Simulation summary

BaMg2Bi2 in P-3m1 | HSE | theoretical smallest direct band-gap energy E_g,dir: 1.06 eV
orthorhombic Li3H2F in Immm, orthorhombic | HSE | theoretical smallest direct band-gap energy E_g,dir: 6.24 eV
demicheleite-(I) (BiSI) | HSE | theoretical smallest direct band-gap energy E_g,dir: 2.50 eV; vs lab value: smallest direct gap = 1.63 eV (room-temperature photoluminescence peak)
AlTh2SiN5 in Ima2 | HSE | theoretical smallest direct band-gap energy E_g,dir: 2.91 eV
tetragonal CuCd2AlTe4 in I-42m, tetragonal | HSE | theoretical smallest direct band-gap energy E_g,dir: 1.81 eV | crystal density: 5.46 g/cc | decomposition energy (negative if stable): 14 meV/atom
cubic Ca3Tb2Si3O12 in Ia-3d, cubic | GGA-PBEsol (remark: 4f levels left out) | theoretical smallest direct band-gap energy E_g,dir: 3.80 eV
double perovskite Cs2BiCuBr6 | HSE | theoretical smallest direct band-gap energy E_g,dir: 2.80 eV
LiCa3NbN4 in I41/a | HSE | theoretical smallest direct band-gap energy E_g,dir: 2.89 eV
rhombohedral MgPdF6 in R-3, rhombohedral | HSE | theoretical smallest direct band-gap energy E_g,dir: 4.22 eV
tetragonal Pr2O3 in P-4m2, tetragonal | HSE (remark: 4f levels left out) | theoretical smallest direct band-gap energy E_g,dir: 2.99 eV
triclinic CsRbW2O6F2 in P1, triclinic | HSE | theoretical smallest direct band-gap energy E_g,dir: 3.79 eV
orthorhombic Hg(SCN)Cl in Pnma, orthorhombic | r2SCAN+D4 | theoretical smallest direct band-gap energy E_g,dir: 2.79 eV
cubic Ag3AuSe2 in I4_132, cubic | HSE | theoretical smallest direct band-gap energy E_g,dir: 0.96 eV | bandgap calculated with spin–orbit coupling (SOC): 0.98 eV; vs lab value: band gap = 0.9 eV (powder, diffuse reflectance)
tetragonal BiHgI5 in P4/n, tetragonal | HSE | theoretical smallest direct band-gap energy E_g,dir: 1.92 eV
tetragonal LaBi2O4Br in P4/mmm, tetragonal | HSE | theoretical smallest direct band-gap energy E_g,dir: 2.87 eV
orthorhombic LiBiO2 in Pnma, orthorhombic | HSE | theoretical smallest direct band-gap energy E_g,dir: 1.98 eV
tetragonal RbCdSb in P4/nmm, tetragonal | HSE | theoretical smallest direct band-gap energy E_g,dir: 0.19 eV
Na2LiBe2F7 in P-421m | r²SCAN | theoretical smallest direct band-gap energy E_g,dir: 8.32 eV
hexagonal La2O3 in P6_3/mmc, hexagonal | r²SCAN | theoretical smallest direct band-gap energy E_g,dir: 4.23 eV; vs lab value: La2O3 (C-form, Ia-3): optical gap = 5.6 eV (film, onset of strong absorption, UV absorption edge)
trigonal NaZnNb3O9 in P3c1, trigonal | HSE | theoretical smallest direct band-gap energy E_g,dir: 4.36 eV
tetragonal CaPbS2 in P4/mmm, tetragonal | HSE | theoretical smallest direct band-gap energy E_g,dir: 1.00 eV
Na2HgSnS4 in I-4 | HSE | theoretical smallest direct band-gap energy E_g,dir: 2.57 eV
monoclinic Bi2ZrMoO8 in C2, monoclinic | HSE | theoretical smallest direct band-gap energy E_g,dir: 2.63 eV | crystal density: 7.55 g/cc
KBiSe2 in R-3m | HSE | theoretical smallest direct band-gap energy E_g,dir: 2.11 eV; vs lab value: KBiSe2 (alloy, Fm-3m): band gap = 0.84 eV (diffuse reflectance)
orthorhombic Al(HF2)F2 in Cccm, orthorhombic | HSE | theoretical smallest direct band-gap energy E_g,dir: 10.24 eV
hexagonal AlSeF in P-6m2, hexagonal | HSE | theoretical smallest direct band-gap energy E_g,dir: 1.92 eV
PrYO3 in Pnma | HSE (remark: 4f levels left out) | theoretical smallest direct band-gap energy E_g,dir: 6.26 eV
trigonal K2Pb2Ge2O7 in P-3, trigonal | HSE06+D3 | theoretical smallest direct band-gap energy E_g,dir: 4.39 eV | crystal density: 5.60 g/cc | decomposition energy (negative if stable): -34 meV/atom
trigonal RbLiMg2Te3 in P3m1, trigonal | HSE | theoretical smallest direct band-gap energy E_g,dir: 2.51 eV
monoclinic NbO2Cl in P2_1/m, monoclinic | optB86b-vdW | theoretical smallest direct band-gap energy E_g,dir: 2.87 eV
orthorhombic P3N5 in Imm2, orthorhombic | HSE | theoretical smallest direct band-gap energy E_g,dir: 2.91 eV | crystal density: 3.11 g/cc | decomposition energy (negative if stable): 278 meV/atom; vs lab value: density = 3.65 g/cm³ (γ)
CdSnSBr2 in Cmcm | HSE | theoretical smallest direct band-gap energy E_g,dir: 3.08 eV